crystal & space group & case & experiment & method & result \\
\hline
Hf4TiC2N3 & R3m & -1.5% uniaxial strain along [0001] & - & DFT-r2SCAN & calculated band gap 0.00 eV \\
SnSi3C6 & R3m & on the lattice of GeSi3C6 & - & rev-vdW-DF2 & density of states within about 0.2 eV of the Fermi level 0.235 states/eV per atom \\
Ba2ScNbO6 & P4/mmm & +3% uniaxial strain along [110], other dimensions held & - & PET-OMat-S (machine-learned potential) & energy relative to the unstrained cell 10.32 meV/atom; uniaxial stress, positive in tension 7.375 GPa \\
rock-salt HfC & Fm-3m & - & Poisson's ratio = 0.16, Debye temperature = 552 K (NaCl type, from elastic constants) & DFT (LDA) & Poisson's ratio (Hill average) 0.202; longitudinal speed of sound in a polycrystal 6.375 km/s; transverse speed of sound in a polycrystal 3.897 km/s; elastic Debye temperature 560.0 K \\
SnCl4 & P2/c & +2.4% biaxial strain in the (001) plane, other dimensions held & - & HSE06@PBE & calculated smallest direct gap 3.791 eV \\
Mn2Ag4GaSi & R-3m & - & - & DFT-PBE & formation energy 0.20 eV per atom \\
beta-AuCd & - & +1.6% biaxial strain in the (001) plane & unstrained AuCd (Pm-3m): volume = 18.30 Å³/atom (diffraction) & revPBE & volume 19.9 Å³ per atom \\
MgCo2Sn2S2 & C2/m & -4.5% biaxial strain in the (001) plane & - & DFT-PBE & density of states within about 0.2 eV of the Fermi level 0.466 states/eV per atom; largest spin moment on one atom 0.000 μB; energy relative to the unstrained cell 27.66 meV/atom; mean in-plane stress, positive in tension -6.162 GPa \\